| crystal | space group | system | method | remark | result | lab value |
|---|---|---|---|---|---|---|
| Co₂B(101) | I4/mcm | 6.4 Å thin film | optB88-vdW | - | net magnetic moment 0.67 μB/atom | - |
| Pb₂Mo | P3₁12 | point defect Sn_Pb, 1 in every 18 substituted | PET-OMat-S (machine-learned potential) | - | substitution energy -0.75 eV | - |
| delafossite AlCuO₂ | R3̄m | - | GGA-PBEsol | - | volume 9.9 Å³/atom | volume 10.04 Å³/atom (diffraction) |
| Cu₂SrO₃(100) | Pmmn | 8.0 Å thin film | GGA-PBE | - | ionization energy 4.22 eV | - |
| CrTiN₂(110) | P4/mmm | 6.2 Å thin film | GGA-PBEsol | - | surface energy 1.39 J/m2 | - |
| α-V₂O₅(010) | - | 11.5 Å thin film | GGA-PBEsol | - | surface energy 0.70 J/m2 | - |
| Mg₈O₇N | Fmmm | dopants on nearby sites | GGA-PBEsol | - | shortest distance between the two N atoms 2.887 Å | - |
| orthorhombic CaBr₂(001) | - | 4.3 Å thin film | optB86b-vdW | doubtful: it includes the strain energy of another functional's geometry | surface energy 0.33 J/m2 | - |
| Al₃PAs₂(100) | I4̄m2 | 5.9 Å thin film | HSE06@PBE | - | electron affinity 4.90 eV | - |
| HgCd₃Sb₄S₈Cl₄ | Pm | - | GGA-PBE | - | density 4.777 g/cm³; mean distance to the nearest neighbour 2.553 Å; lattice constant a 9.425 Å; lattice constant b 3.994 Å; lattice constant c 13.14 Å; β of the conventional cell 90.68 ° | - |
| BiRh | - | slab cut parallel to the (101̄0) plane, ~7 Å thick, outermost Bi replaced by Zn | GGA-PBE | - | mean distance to the nearest neighbour 2.613 Å; height between the outermost atoms 4.460 Å; distance from a replaced site to the nearest atom of the rest of the film 2.575 Å | - |
| GeBiSbTe3Se | - | sheet | HSE06@PBE | - | ionization energy 5.31 eV | - |
| Y2TaSbO8 | P2 | - | GGA-PBE | - | mean distance from Ta to its 6 nearest neighbours 2.032 Å; mean distance from Sb to its 6 nearest neighbours 2.027 Å | - |
| GaInPAs | I2₁2₁2₁ | neutral point defect Va_As, 32-atom simulation cell | GGA-PBEsol | - | mean outward shift of the defect site's first shell of neighbours -0.226 Å; largest shift of a host atom 0.453 Å | - |
| 1T-TiSe₂ | - | two-dimensional crystal, 5-layer slab | PBE+D3(BJ) | - | cleavage energy 0.63 J/m2 | - |
| Mg7V | Fm-3m | Na substituting for Mg (next to 12 Mg), 14.3% Na | GGA-PBE | not the ground state | lattice constant a 8.929 Å; mean distance from the doped site to its 12 nearest neighbours 3.157 Å; change in volume per atom 3.130 % | - |
| TiPb2S6 | P-3m1 | Ga substituting for Pb, 1 in 8 | PBE+D3(BJ) | - | substitution energy -0.84 eV | - |
| GaIn₂As₂Sb | P3m1 | neutral point defect As_Ga, 24-atom simulation cell | GGA-PBEsol | doubtful | density of states within about 0.4 eV of the Fermi level 0.127 states/eV per atom | - |
| AlGaO₃ | Cc | point defect N_O (next to 1 Al and 2 Ga), 1 in every 24 substituted | HSE06@PBE | - | theoretical gap between filled and empty levels 3.085 eV; net spin moment of the cell 1 μB; largest spin moment on one atom 0.290 μB | - |
| VOCl | Pmmn | two-dimensional crystal, 1L | GGA-PBEsol | - | work function 5.04 eV | - |
| Al₂GaAsSb₂(112̄0) | P3m1 | 8.6 Å thin film | GGA-PBEsol | - | ionization energy 4.79 eV | - |
| BiScSSeTe | - | neutral point defect Te_S (next to 2 Bi and 4 Sc) in a sheet, 20-atom simulation cell | DFT-LDA | - | height between the outermost atoms 6.804 Å; mean outward shift of the defect site's first shell of neighbours 0.142 Å; largest shift of a host atom 0.260 Å | - |
| ZrHf₃O₈ | I4̄2m | neutral point defect Hᵢ, relative to the pure elements, supercell of 24 atoms | r²SCAN | - | formation energy 3.19 eV | - |
| GaInAs₂ | P3m1 | neutral point defect Va_As (next to 1 Ga and 3 In), relative to the pure elements, supercell of 36 atoms | DFT-LDA | doubtful: it includes the strain energy of another functional's geometry | formation energy 1.94 eV | - |